Task: estimate the r²SCAN+U result for W2MoO6 (space group P42/mnm).
Answer: net spin moment 0.7 μB/atom

Q: What does r²SCAN+rVV10 give for Cs2BaSnTe4 (space group I-4)?
A: The net spin moment is 0.0 μB/atom.

Task: estimate the PBE+U result for Ba2CoSbO6 (space group C2/c).
Answer: net spin moment 0.0 μB/atom

Task: estimate the r²SCAN result for Li2VN2 (space group Ibam).
Answer: net spin moment 0.0 μB/atom

Task: estimate the r²SCAN+U result for Fe2CrF7 (space group C2/m) (remark: the magnetic order is undecided).
Answer: net spin moment 0.5 μB/atom

Task: estimate the r²SCAN+U result for BaSrVO4 (space group P4/nmm).
Answer: net spin moment 0.0 μB/atom

As measured, CuFeO2 (R-3m) has a saturation moment per atom of 1.25 μB (delafossite, rhombohedral, powder, in a saturating field, 8 K, pulsed-field magnetization).
Task: estimate the r²SCAN+rVV10 result for delafossite cuprous ferrite (space group R-3m).
Answer: net spin moment 0.0 μB/atom

Q: What does optB86b-vdW give for AuIBr (space group P-1)?
A: The net spin moment is 0.0 μB/atom.

Q: What does r²SCAN+rVV10 give for Ac3Au3Sb4 (space group I-43d)?
A: The net spin moment is 0.0 μB/atom.

Q: What does GGA-PBE give for ErPdSi (space group Imm2) (remark: 4f moments left out)?
A: The net spin moment is 0.0 μB/atom.

Task: estimate the r²SCAN result for CoVO4 (space group Pnc2).
Answer: net spin moment 0.0 μB/atom

Q: What does r²SCAN give for Ti5O8 (space group C2/m)?
A: The net spin moment is 0.0 μB/atom.